How well do first-principles methods describe face-centered cubic Pb?

### Electron-phonon coupling
| source | value | notes |
|---|---|---|
| PBEsol + SOC | 1.57 | calculated |
| r2SCAN | 1.63 | calculated |
| experiment | 1.55 | approximate |
| experiment | 1.12 | by McMillan's formula, inverted McMillan formula from Tc and the Debye temperature |

### Debye temperature
| source | value | notes |
|---|---|---|
| LDA | 113.9 K | calculated |
| HSE06 | 115 K | calculated |
| AM05 | 112 K | calculated |
| optB88-vdW | 106 K | calculated |
| BLYP | 92 K | calculated |
| optB86b-vdW | 111 K | calculated |
| MACE-MPA-0 (machine-learned potential) | 101.2 K | calculated |
| EAM (force field) | 71.55 K | calculated |
| PET-OMAD-S (machine-learned potential) | 91.09 K | calculated |
| PBE | 106 K | calculated |
| vdW-DF2 | 94.1 K | calculated |
| r2SCAN | 105 K | calculated |
| HSEsol | 120 K | calculated |
| revPBE+D3 | 117 K | calculated |
| experiment | 86 K | bulk metal |
| experiment | 90 K | bulk value |
| experiment | 88 K | fcc |

### Longitudinal speed of sound
| source | value | notes |
|---|---|---|
| PBE | 2.25 km/s | calculated |
| rev-vdW-DF2 | 2.31 km/s | calculated |
| MACE-MPA-0 (machine-learned potential) | 2.216 km/s | calculated |
| EAM (force field) | 2.203 km/s | calculated |
| LDA | 2.419 km/s | calculated |
| r2SCAN | 2.31 km/s | calculated |
| SCAN | 2.33 km/s | calculated |
| LAK | 2.091 km/s | calculated |
| optB86b-vdW | 2.34 km/s | calculated |
| AM05 | 2.34 km/s | calculated |
| BLYP | 2.07 km/s | calculated |
| vdW-DF-cx | 2.38 km/s | calculated |
| r2SCAN+rVV10 | 2.37 km/s | calculated |
| PBEsol | 2.359 km/s | calculated |
| experiment | 2160 m/s, or 2.16 km/s | 293 K |
| experiment | 2.2 km/s | isotropic |
| experiment | 1.96 km/s | 298 K |
| experiment | 2050 m/s, or 2.05 km/s | fcc, 293 K |

### Transverse speed of sound
| source | value | notes |
|---|---|---|
| vdW-DF2 | 0.935 km/s | calculated |
| AM05 | 1.06 km/s | calculated |
| optB86b-vdW | 1.05 km/s | calculated |
| RPBE | 0.997 km/s | calculated |
| revTPSS | 1.1 km/s | calculated |
| revPBE | 1 km/s | calculated |
| OFR2 | 1.01 km/s | calculated |
| PBE | 1.01 km/s | calculated |
| LDA | 1.042 km/s | calculated |
| MACE-MPA-0 (machine-learned potential) | 0.947 km/s | calculated |
| PET-OMAD-S (machine-learned potential) | 0.84 km/s | calculated |
| r2SCAN | 0.99 km/s | calculated |
| PBEsol | 1.039 km/s | calculated |
| revPBE+D3 | 1.1 km/s | calculated |
| experiment | 690 m/s, or 0.69 km/s | polycrystal, 293 K, isotropic, unbounded solid |
| experiment | 700 m/s, or 0.7 km/s | 293 K |
| experiment | 710 m/s, or 0.71 km/s | fcc, 293 K |

### C12
| source | value | notes |
|---|---|---|
| r2SCAN+rVV10 | 44.1 GPa | calculated |
| optB86b-vdW | 40.6 GPa | calculated |
| r2SCAN+D3 | 43.5 GPa | calculated |
| PBEsol | 43.15 GPa | calculated |
| PBEsol+SOC | 42.3 GPa | calculated |
| PBE | 35.97 GPa | calculated |
| revPBE+D3 | 41.3 GPa | calculated |
| PET-OMat-S (machine-learned potential) | 38.5 GPa | calculated |
| B3LYP | 33.4 GPa | calculated |
| r2SCAN | 40.8 GPa | calculated |
| LDA | 48.2 GPa | calculated |
| rVV10 | 37.4 GPa | calculated |
| rev-vdW-DF2 | 39.1 GPa | calculated |
| HSE06 | 40.7 GPa | calculated |
| experiment | 41.4 GPa | single crystal, 298 K |
| experiment | 41 GPa | single crystal, 298 K |
| experiment | 40.9 GPa | single crystal, 293 K, adiabatic, vibrating rod resonance |
| experiment | 42.3 GPa | single crystal |

### Cohesive energy
| source | value | notes |
|---|---|---|
| r2SCAN | 2.82 eV/atom | calculated |
| PBE | 2.95 eV/atom | calculated |
| r2SCAN+rVV10 | 3.1 eV/atom | calculated |
| experiment | 2.03 eV per atom | 0 K |
| experiment | 2.04 eV per atom | 0 K |
| experiment | 195.2 kJ/mol, or 2.023 eV per atom | enthalpy of sublimation |